First-principles data

Co₃Pt₄Sn₄ [P3m1]
functional: PBEsol
net magnetic moment: 0.05 μB per atom

FeNiB₂ [Amm2], -1.5% biaxial strain in the (001) plane, other dimensions held
functional: PBEsol
net magnetic moment: 0.21 μB per atom

Cu2CoSnSe4 [Fmm2], +1.5% shear strain between [100] and [010]
functional: LDA
net magnetic moment: 0.00 μB per atom

FeCoPtNi [Pm], -0.75% uniaxial strain along [100]
functional: r2SCAN
net magnetic moment: 1.46 μB per atom
expt.: unstrained FeCoPtNi (alloy, Fm-3m): saturation moment per atom 1.452 μB (50 K, isothermal magnetization)

Rh₂CoPtAl₄ [P4/mmm]
functional: r2SCAN+rVV10
net magnetic moment: 0.11 μB per atom

PdNi₃ [Fm3̄m]
functional: PBE
net magnetic moment: 0.50 μB per atom
expt.: Ni0.75Pd0.25 (alloy, Fm-3m): saturation moment per atom 0.59 μB

HfNbTi2O8 [Cmm2]
functional: MS2
net magnetic moment: 0.08 μB per atom

FeCo₂Ni [P4/mmm]
functional: PBE
net magnetic moment: 1.62 μB per atom